Calculated properties

tetragonal Al₂GaBN₄ in I4̄2m, at 3 gigapascals; DFT-PBEsol; frequency of the lowest Γ-point optical mode (negative values denote imaginary frequencies): 265.3 1/cm; average electronic part of the relative permittivity: 5.191; mean κ_lat (T = 300 K): 81.74 W/m-K; κ_lat ⊥ c at 300 K: 86.41 W/m-K; κph ∥ c at 300 K: 72.39 W/m-K; average lattice thermal conductivity of the isotopically pure crystal at 300 K: 85.32 W/m-K
cubic VInO₄ in F4̄3m; DFT-PBEsol; frequency of the lowest Γ-point optical mode (negative values denote imaginary frequencies): -51.87 1/cm
tetragonal CoW₂Ta₂ in I4/mmm; hybrid DFT (HSE06) (remark: not the ground state); frequency of the lowest Γ-point optical mode (negative values denote imaginary frequencies): 103.2 1/cm
rhombohedral ZnSiN₂ in R3̄m; DFT-PBEsol; frequency of the lowest Γ-point optical mode (negative values denote imaginary frequencies): 94.48 1/cm; average electronic part of the relative permittivity: 6.738; mean κ_lat (T = 300 K): 12.62 W/m-K; κ_lat ⊥ c at 300 K: 16.11 W/m-K; average lattice thermal conductivity of the isotopically pure crystal at 300 K: 12.90 W/m-K; n∞ (orientational average): 2.596 [experimental value: ZnSiN2 (Pna21): refractive index = 2.205 (film, at 676.4 nm, along c, TE max guided mode, assumed to be n_z)]
monoclinic Hf₃N₄ in C2/m, (001) plane strained biaxially by -1.5%; DFT (r2SCAN); frequency of the lowest Γ-point optical mode (negative values denote imaginary frequencies): 96.99 1/cm
Zn4Se3Te in Cm; PBEsol+D3; frequency of the lowest Γ-point optical mode (negative values denote imaginary frequencies): 36.25 1/cm
tetragonal Pt₂Mo in I4/mmm; GAM; frequency of the lowest Γ-point optical mode (negative values denote imaginary frequencies): 140.6 1/cm
monoclinic Mo₂VNb₅ in C2, ε_[100] = -3%, uniaxial; DFT-PBEsol; frequency of the lowest Γ-point optical mode (negative values denote imaginary frequencies): 155.1 1/cm
cubic SnNiCuSc in F4̄3m; PET-OMat-S (machine-learned potential); frequency of the lowest Γ-point optical mode (negative values denote imaginary frequencies): 109.5 1/cm
monoclinic Nb₂Mg₃O₈ in C2/m, uniaxial ε_[001] = -4.5%, ε⊥ = 0; hybrid DFT (HSE06); frequency of the lowest Γ-point optical mode (negative values denote imaginary frequencies): 129.3 1/cm
LiIO3 in P63, +1.6% biaxial strain in the (0001) plane; DFT (r2SCAN); frequency of the lowest Γ-point optical mode (negative values denote imaginary frequencies): 82.82 1/cm; mean κ_lat (T = 300 K): 1.692 W/m-K; κ_lat ⊥ c at 300 K: 1.633 W/m-K; κph ∥ c at 300 K: 1.811 W/m-K; average lattice thermal conductivity of the isotopically pure crystal at 300 K: 1.695 W/m-K [experimental value: unstrained LiIO3 (P63): thermal conductivity = 0.65 W/(m K) (along c, 298 K); unstrained LiIO3 (α, P63): thermal conductivity = 0.65 W/(m K) (single crystal, along c), thermal conductivity = 1.27 W/(m K) (single crystal, in the basal plane)]
Y2Au2In in Cmmm; DFT (LDA); frequency of the lowest Γ-point optical mode (negative values denote imaginary frequencies): 69.17 1/cm
trigonal Sn₂SiS₂Se₄ in P3m1; r2SCAN+D3(BJ); frequency of the lowest Γ-point optical mode (negative values denote imaginary frequencies): 19.05 1/cm
orthorhombic AlIn₄P₄Sb in Imm2; DFT-PBEsol; frequency of the lowest Γ-point optical mode (negative values denote imaginary frequencies): 34.58 1/cm
rhombohedral Ga₂In₃AsSb₄ in R3m; DFT (r2SCAN); frequency of the lowest Γ-point optical mode (negative values denote imaginary frequencies): 28.00 1/cm; mean κ_lat (T = 300 K): 10.59 W/m-K; κ_lat ⊥ c at 300 K: 11.68 W/m-K; average lattice thermal conductivity of the isotopically pure crystal at 300 K: 10.66 W/m-K
orthorhombic Ni₂Nb in Cmcm, +1.6% (001) biaxial strain, out-of-plane dimension fixed; DFT (r2SCAN); frequency of the lowest Γ-point optical mode (negative values denote imaginary frequencies): 72.02 1/cm